As measured, MnCO3 (R-3c) has a volume of 10.32 Å³/atom (diffraction). When rhodochrosite (MnCO3) [R-3c] is calculated with BLYP, the average volume per atom is 10.9 Å³ per atom.

Experiment gives Sr4V2O4(Se2O5)(SeO3)4 (Fdd2) a volume of 14.90 Å³/atom (296 K, diffraction). We ran r²SCAN on Sr4V2O4(Se2O5)(SeO3)4 [Fdd2, orthorhombic] and found that its average volume per atom is 15.0 Å³ per atom.

Experimentally, CsB3O5 (P212121) has a volume of 13.35 Å³/atom (diffraction). We ran SCAN on CsB3O5 [P212121] and found that its average volume per atom is 13.4 Å³ per atom.

When titanium aluminum carbide 312 MAX phase is calculated with r2SCAN+rVV10, the average volume per atom is 12.6 Å³ per atom.

As measured, BiVO4 (Pbcn) has a volume of 13.51 Å³/atom (diffraction). When tetragonal scheelite BiVO4 [I41/a] is calculated with RPBE, the average volume per atom is 13.5 Å³ per atom.

When calcium metavanadate (CaV2O6) [C2/m, monoclinic] is calculated with r2SCANh, the average volume per atom is 14.1 Å³ per atom.

In experiments on BaHgSe2 (Pmc21), the volume is 30.76 Å³/atom (153 K, diffraction). We ran r²SCAN on BaHgSe2 [Pmc21] and found that its average volume per atom is 31.8 Å³ per atom.

Measurements on PrAlO3 (R-3c) find a volume of 10.78 Å³/atom (diffraction). We ran r2SCAN+rVV10 on praseodymium aluminate (PrAlO3) [R-3c, rhombohedral] and found that its average volume per atom is 10.7 Å³ per atom.

As measured, Ni2NbSn (Fm-3m) has a volume of 14.58 Å³/atom (diffraction). We ran optB88-vdW on Ni2NbSn [Fm-3m, cubic] and found that its average volume per atom is 14.8 Å³ per atom.

Experimentally, HgSe (F-43m) has a volume of 28.15 Å³/atom (diffraction). We ran LAK on zinc blende mercury selenide [F-43m, cubic] and found that its average volume per atom is 31.4 Å³ per atom.

Experimentally, Zr (P63/mmc) has a volume of 23.28 Å³/atom (diffraction). When α-zirconium is calculated with PBE+D3, the average volume per atom is 22.4 Å³ per atom.

When PbBi2S4 (Pnma) is measured, the volume is 25.19 Å³/atom (diffraction). We ran rVV10 on galenobismutite (PbBi2S4) and found that its average volume per atom is 26.1 Å³ per atom.

Experimentally, Be3Mn4Si3O12S (P-43n) has a volume of 12.14 Å³/atom (diffraction). When helvite (Be3Mn4Si3O12S) is calculated with revTPSS, the average volume per atom is 12.4 Å³ per atom.

As measured, SrSeO4 (P21/c) has a volume of 14.52 Å³/atom (diffraction). When monazite-type strontium selenate is calculated with r2SCANh, the average volume per atom is 14.5 Å³ per atom.

Experiment gives FeV2O4 (Fd-3m) a volume of 10.79 Å³/atom (diffraction). When FeV2O4 [Fd-3m, cubic] is calculated with rev-vdW-DF2, the average volume per atom is 10.4 Å³ per atom.

Measurements on PtPb (P63/mmc) find a volume of 21.49 Å³/atom (diffraction). When NiAs-type PtPb is calculated with r2SCANh, the average volume per atom is 22.1 Å³ per atom.

As measured, RhSb3 (Im-3) has a volume of 24.59 Å³/atom (diffraction). We ran r²SCAN on rhodium triantimonide (RhSb3) [Im-3, cubic] and found that its average volume per atom is 25.3 Å³ per atom.

In experiments on TaRh3 (Pm-3m), the volume is 14.38 Å³/atom (diffraction). When L12 TaRh3 is calculated with r2SCAN+D3, the average volume per atom is 14.2 Å³ per atom.

In the lab, SrGa2O4 (P21/c) shows a volume of 14.42 Å³/atom (diffraction). When strontium gallate (SrGa2O4) [P2_1/c, monoclinic] is calculated with r2SCAN+D4, the average volume per atom is 14.2 Å³ per atom.

When AlB2-type NbB2 [P6/mmm] is calculated with r2SCAN+D3, the average volume per atom is 9.1 Å³ per atom.

Measurements on Hf3N4 (I-43d) find a volume of 10.75 Å³/atom (diffraction). We ran r2SCANh on c-hafnium(IV) nitride and found that its average volume per atom is 10.7 Å³ per atom.

When Na2ZnGe2S6 (Cc) is measured, the volume is 22.68 Å³/atom (293 K, diffraction). We ran DFT-LDA on Na2ZnGe2S6 [Cc, monoclinic] and found that its average volume per atom is 21.7 Å³ per atom.

We ran rVV10 on epsilon-FeSi [P213] and found that its average volume per atom is 11.1 Å³ per atom.

As measured, NdPO4 (P21/c) has a volume of 12.14 Å³/atom (diffraction). When monazite neodymium phosphate is calculated with DFT-LDA, the average volume per atom is 11.8 Å³ per atom.

In the lab, Ba3Ta2Se9 (P21/c) shows a volume of 28.37 Å³/atom (273 K, diffraction). We ran DFT-LDA on Ba3Ta2Se9 [P2_1/c, monoclinic] and found that its average volume per atom is 26.5 Å³ per atom.

As measured, NbS2Cl2 (C2/m) has a volume of 21.75 Å³/atom (diffraction). When NbS2Cl2 [C2/m, monoclinic] is calculated with optB86b-vdW, the average volume per atom is 21.6 Å³ per atom.

Experimentally, CuFeO2 (R-3m) has a volume of 11.41 Å³/atom (diffraction). We ran PBE+U on delafossite CuFeO2 [R-3m] and found that its average volume per atom is 11.9 Å³ per atom.

As measured, BiI3 (R-3) has a volume of 42.23 Å³/atom (diffraction). We ran optB88-vdW on rhombohedral bismuth triiodide and found that its average volume per atom is 43.4 Å³ per atom.

We ran optB86b-vdW on L12 PdAu3 [Pm-3m, cubic] and found that its average volume per atom is 16.8 Å³ per atom.

When Ba2CuTeO6 (I4/m) is measured, the volume is 13.50 Å³/atom (diffraction). We ran SCAN on Ba2CuTeO6 [C2/m, monoclinic] and found that its average volume per atom is 14.1 Å³ per atom.

Experimentally, SrFe2As2 (I4/mmm) has a volume of 19.04 Å³/atom (diffraction). We ran r2SCAN0 on SrFe2As2 [I4/mmm] and found that its average volume per atom is 20.9 Å³ per atom.

We ran optB88-vdW on LiEuPSe4 [Ama2, orthorhombic] and found that its average volume per atom is 25.4 Å³ per atom.